DSH run on AlP (space group #136) finished: computed bandgap = 2.75 eV; vs measured: AlP (sphalerite, F-43m): band gap 2.5 eV (298 K)
GGA-PBEsol run on HfZr2Ru3Fe3Si3 (space group #44) (remark: doubtful: the gap is so narrow that the bands may be inverted) finished: orientationally averaged effective hole mass (harmonic average) = 0.200 m0
HSE run on ZnSe (space group #156) (remark: without LO-TO splitting) finished: ω_max(Γ) = 248 cm⁻¹; vs measured: ZnSe (zincblende, F-43m): highest zone-centre phonon 207 cm⁻¹ (Raman scattering)
HLE17 run on Ba2AlGeP (space group #11) finished: computed min. direct gap = 0.338 eV